B3PW91 predicts that magnesium hexafluorotitanate (P-31c) has a computed direct band gap of 7.176 eV.
rev-vdW-DF2 gives LaFCl2 (P63/mmc) (biaxially strained by +0.8% in the (0001) plane) (remark: doubtful: two programs disagree under rev-vdW-DF2) a computed direct band gap of 4.345 eV.
hybrid DFT (HSE06) gives CdSiSbAs (I212121) a computed direct band gap of 0.812 eV.
HISS gives C10H8As3O6Ta (C2) a computed direct band gap of 2.771 eV.
CAM-B3LYP predicts that CdZnCu4Ge2S2Se6 (Cm) (1.5 GPa) has a computed direct band gap of 3.778 eV.
r2SCAN+D3(BJ) gives C40H42 (P-1) a computed direct band gap of 1.770 eV. As measured, C40H42 (P-1) has an optical gap of 2.47 eV (film, optical absorption onset).
BEEF-vdW predicts that carbon monoxide (Pnma) (1 GPa) has a computed direct band gap of 5.650 eV.
GLLB-SC predicts that Mg2Pb2SSe3 (P4mm) (6 GPa) has a computed direct band gap of 1.648 eV.
hybrid DFT (HSE06) gives In2Ba3As2P2 (Cm) a computed direct band gap of 1.043 eV.
hybrid DFT (HSE06) predicts that YTaN2O (C2/m) has a computed direct band gap of 1.667 eV. In the lab, YTaN2O (alloy, Pnma) shows a band gap of 2.1 eV (diffuse reflectance).
evGW0@r2SCAN gives Hg2Ag3CuSi2S8 (P1) (0.5 GPa) a computed direct band gap of 1.366 eV.
HSE06+D3(BJ) predicts that C2H3N (P21/c) (at 1.5 GPa) has a computed direct band gap of 8.250 eV.
HSE06+D3(BJ) gives GaAlAu2Se4 (I222) (constrained to the Au2AlGaS4 lattice) a computed direct band gap of 1.064 eV.
GW (G0W0@HSE06) gives copper niobium sulfide (P-43m) (constrained to the Cu3VS4 lattice) a computed direct band gap of 3.151 eV.
M06-2X gives C5H10N2O6 (P21) (2 GPa) a computed direct band gap of 9.615 eV.
hybrid DFT (HSE06) predicts that CdLiLaAs2 (P3m1) (biaxially strained by -0.75% in the (0001) plane) has a computed direct band gap of 1.609 eV, a reciprocal of the direction-averaged inverse hole effective mass of 0.224 m_e, a strain energy of 1.036 meV per atom and a mean in-plane stress σ∥ (positive = tensile) of -0.931 GPa.
hybrid DFT (HSE06) gives Bi3SbS3 (P21/m) (biaxially strained by +1% in the (100) plane) a computed direct band gap of 1.022 eV.
r2SCAN0 predicts that CsScS2 (R-3m) has a computed direct band gap of 4.458 eV.
hybrid DFT (HSE06) predicts that Zn7STe6 (I-4m2) has a computed direct band gap of 2.107 eV.
rVV10 gives C34H20F4O2 (P-1) a computed direct band gap of 1.031 eV.
hybrid DFT (HSE06) gives GaCa2O3Br (P4/nmm) (9 GPa) a computed direct band gap of 5.452 eV.
hybrid DFT (HSE06) gives orthorhombic BaSi2 (Pnma) (-1.5% biaxial strain in the (010) plane) a computed direct band gap of 1.378 eV. As measured, BaSi2 (Pnma) has a smallest direct gap of 1.39 eV (film, 500 nm, 295 K, direct absorption edge from photocurrent spectrum).
DFT-LDA gives C2H8ClN5O (P-1) a computed direct band gap of 4.466 eV.
HSE06+D3 predicts that CClN (Pmmn) (1.5 GPa) has a computed direct band gap of 7.442 eV and a reciprocal of the direction-averaged inverse hole effective mass of 3.664 m_e.